Within MS1, Sn2Se3 (001) [Pnma] (film 21.4 angstroms in thickness) (remark: doubtful: it includes the strain energy of another functional's geometry) is found to have a surface energy of 0.04 J/m².
PdV2S2Se4 [C2/m] was studied in rVV10, where its density of states within about 0.2 eV of the Fermi level equals 0.294 states/eV per atom, its shear modulus (Hill average) equals 18.10 GPa, its Young's modulus (Hill average) equals 47.70 GPa and its Poisson's ratio (Hill average) equals 0.318.
Within HISS, Sc6Ga2O [Fm-3m] is found to have a density of states within about 0.4 eV of the Fermi level of 0.823 states/eV per atom.
Within MACE-MPA-0 (machine-learned potential), Ga substituting for Sn in SnPSe3 [P21/c] (1 in 8) is found to have a substitution energy of 0.38 eV.
Within rVV10, Ti2VSe6 [C2/m] is found to have a bulk modulus of 36 GPa.
Within r2SCAN+SOC, substitutional sodium on the platinum site in 1T-PtSe2 (substituted fraction x = 1/18) is found to have a density of states within about 0.4 eV of the Fermi level of 0.215 states/eV per atom.
Within PBEsol+DMFT, substitutional nitrogen on the oxygen site (site 4 of 5) in Na2H4NiSe2O10 [P-1] (substituted fraction x = 1/20) is found to have a largest lasting moment of a d shell in the paramagnet of 1.874 μB and a largest instantaneous moment of a d shell of 1.908 μB.
Within GGA-PBEsol, AgCuSn [F-43m] is found to have a density of states within about 0.4 eV of the Fermi level of 0.362 states/eV per atom.
Substitutional vanadium on the tungsten site in BaW2O6 [C2/m] (substituted fraction x = 1/8) was studied in r2SCAN+rVV10, where its net spin moment of the cell equals 1 μB and its largest spin moment on one atom equals 0.901 μB.
Within PBEsol+D3(BJ), Ga2S2Te [I41md] is found to have a calculated band gap of 2.07 eV.
ordered Zr0.8Ti0.2C [R-3m] was studied in r2SCAN+SOC, where its density of states within about 0.4 eV of the Fermi level equals 0.143 states/eV per atom.
Within Stillinger-Weber (force field), CdHg5S3Se3 [Cm] is found to have a transverse speed of sound in a polycrystal of 1.755 km/s and an elastic Debye temperature of 196.5 K.
Within r²SCAN, substitutional carbon on the phosphorus site in SrPd3P [Pm] (substituted fraction x = 1/6) is found to have a density of states within about 0.4 eV of the Fermi level of 0.373 states/eV per atom.
Within mBEEF, a neutral N interstitial in Ba2MgSbO6 [Fm-3m] (30-atom cell) is found to have a density of states within about 0.4 eV of the Fermi level of 0.108 states/eV per atom.
ordered K2SiAs0.5P1.5 [Cm] was studied in GGA-PBEsol, where its bulk modulus equals 26 GPa.
Substitutional hafnium on the indium site in ordered In0.5Ga0.5BP2 [Amm2] (substituted fraction x = 1/4) was studied in GGA-PBEsol, where its density of states within about 0.4 eV of the Fermi level equals 0.152 states/eV per atom.
PtCoNiCu3 [Cm] was studied in MACE-MPA-0 (machine-learned potential), where its shear modulus (Hill average) equals 60.59 GPa, its Young's modulus (Hill average) equals 162.4 GPa, its highest zone-centre vibration of the computed cell equals 236.6 cm⁻¹, its energy of mixing from PtNi2Cu3 and PtCo2Cu3 in the Amm2 structure equals 2.600 meV/atom, its Poisson's ratio (Hill average) equals 0.340 and its longitudinal speed of sound in a polycrystal equals 4.721 km/s.
Within rVV10, a 2D slab of MnCoNiSe3 [P21/m] (2L) (remark: doubtful) is found to have a density of states within about 0.2 eV of the Fermi level of 0.647 states/eV per atom, a spin polarisation near the Fermi level of 25.87 % and a largest spin moment on one atom of 2.774 μB.
ordered Ba0.5Ca0.5Ga3Si0.5Ge0.5 [Amm2] was studied in MS0 (remark: doubtful: it includes the strain energy of another functional's geometry), where its energy of mixing from Ba2Ga6SiGe and Ca2Ga6SiGe in the Amm2 structure equals 7.313 meV/atom.
Within GGA-PBEsol, a neutral nickel antisite on the platinum site in Fe3PtNi4 [Pmmm] (relative to the pure elements, supercell of 32 atoms) is found to have a formation energy of 0.00 eV.
Within PET-MAD-S 1.6 (machine-learned potential), MgCd2Y4Ag [I4mm] is found to have a volume of 25.8 Å³ per atom.
Within HSEsol, Ag3CuIn3 (10-10) [P63/mmc] (film 14.4 angstroms in thickness) is found to have a density of states within about 0.2 eV of the Fermi level of 0.315 states/eV per atom.
Within SevenNet-0 (machine-learned potential), ordered AlP0.2Sb0.8 (100) [I-4] (film 19.0 angstroms in thickness) is found to have a surface energy of 0.71 J/m².
Within GGA-PBEsol, the (010) surface of La2ZnTiO6 [P21/c] (8.4 Å film) is found to have a calculated band gap of 3.01 eV. When bulk La2ZnTiO6 (P21/c) is measured, the band gap is 3.9 eV (powder, diffuse reflectance).